DFT results

r²SCAN+rVV10 gives BiCaNaRb2Se (space group P4/nmm, #129) a compression modulus of 20 GPa.
r²SCAN+rVV10 predicts that In4Se2Te (space group Pnnm, #58) has a ρ of 6.02 g/cm^3, a ΔE vs. competing phases of 16 meV per atom and a cohesive energy (E_coh) of 3.13 eV atom⁻¹.
DFT-r2SCAN predicts that PmPt2B2C (space group I4/mmm) has a compression modulus of 212 GPa.
DFT-r2SCAN gives Ca2LiN2Ni (space group P-4m2, #115) (remark: the magnetic order is undecided) a net spin moment of 0.17 μ_B/atom.
DFT-r2SCAN predicts that rhombohedral lanthanum aluminum oxide has a ρ of 6.51 g/cm^3, a ΔE vs. competing phases of -69 meV per atom and a cohesive energy (E_coh) of 6.83 eV atom⁻¹. Measurements on it find a density of 6.51 g/cm³ (pseudocubic perovskite, single crystal, 298 K).
DFT-HSE06 predicts that O8SiZr3 (space group I-42m, #121) has a theoretical E_g of 5.66 eV.
DFT-HSE06 gives defect chalcopyrite zinc aluminum telluride a net spin moment of 0.00 μ_B/atom.
DFT-r2SCAN gives B2Be2O5 (space group P21, #4) (temperature: 300) a lattice thermal conductivity along the c axis at 300 K (BTE, r2SCAN) of 60.43 W/(m·K).
DFT-r2SCAN predicts that IrRe8W (space group Amm2, #38) has a modulus of rigidity (G) of 176 GPa and a Young's modulus E of 456 GPa.
DFT-HSE06 predicts that Mg14CdZnO16 (space group P4/mmm) has a bandgap calculated with spin–orbit coupling (SOC) of 4.55 eV.
DFT-r2SCAN predicts that the (110) surface of Cu6AgAu6 (space group I4/mmm) has a surface energy σ of 1.26 J m-2.
r²SCAN, quasi-harmonic to first order gives B5MgO10Tb (space group P21/c, #14) a mean linear thermal expansion coefficient at 300 K from r2SCAN of 5.2 ×10⁻⁶ K⁻¹, a mean linear CTE (300–1000 K, r2SCAN) of 6.9 ×10⁻⁶ K⁻¹, a thermodynamic Gruneisen parameter γ_th at T = 300 K from the r2SCAN meta-GGA of 0.94, a (∂P/∂T)_V at 300 K (r2SCAN) of 2.35 MPa/K, a linear thermal expansion coefficient along the a axis at 300 K (r2SCAN) of 4.9 ×10⁻⁶ K⁻¹ and an axial thermal expansivity along b at T = 300 K from r²SCAN of 5.3 ×10⁻⁶ K⁻¹.
DFT-HSE06 gives Al3As4Ga (space group P-4m2, #115) a theoretical direct band gap of 2.08 eV. As measured, Ga0.25Al0.75As (alloy, F-43m) has a smallest direct gap of 2.42 eV (300 K, Schottky barrier photoresponse).
the Bethe-Salpeter equation for an X-ray absorption spectrum (on r²SCAN's bands) gives NF3·HF (space group Cm, #8) a N K-edge XANES first-peak cross section (BSE) of 10.32 Mb.
DFT-r2SCAN gives the Mn3N (11-21) surface (space group P6322, #182) a WF of 4.07 eV.
DFT-HSE06 gives Be2CdTe3 (space group Cc, #9) a theoretical direct band gap of 2.98 eV.
AMSET (on r²SCAN's bands) gives B2InLaO6 (space group R-3, #148) (wavelength: 193, thickness: 1200, diameter: 40, bias: 3, gap: HSE06, bands: semilocal) a photodiode electron mobility μ_n of 10.3 cm2/V·s and a μ_p in the photodiode of 1.4 cm2/V·s.
DFT-r2SCAN predicts that Cu3GaSe4 (space group Pmn21, #31) has a √⟨v_F²⟩ of 3.19 10⁵ m/s, an a-axis plasma frequency of 2.87 eV, a plasma energy along the b direction of 2.54 eV and a plasma frequency for light polarized along c of 3.15 eV.
r²SCAN+rVV10 predicts that magnesium bismuthate (space group P42/mnm, #136) has a net spin moment of 0.00 μ_B/atom.
DFT-r2SCAN gives BiCsO3Sr (space group P213, #198) a modulus of rigidity (G) of 9 GPa and a Young's modulus E of 25 GPa.
DFT-HSE06 predicts that AsOCl (space group P212121) has a theoretical E_g of 3.79 eV.
DFT-HSE06 gives cubic trizinc dinitride a theoretical E_g of 0.92 eV. In experiments on Zn3N2 (Ia-3), the optical gap is 1.25 eV (film, optical transmission).
DFT-r2SCAN predicts that Cd15Nd4S21 (space group P31m, #157) has a heat of formation of -1.18 eV atom⁻¹.
DFT-r2SCAN predicts that Sr8MnGe (space group P4/nmm) (wavelength: 555, thickness: 10) has a polarization-dependent reflectance difference (555 nm) of 4 points.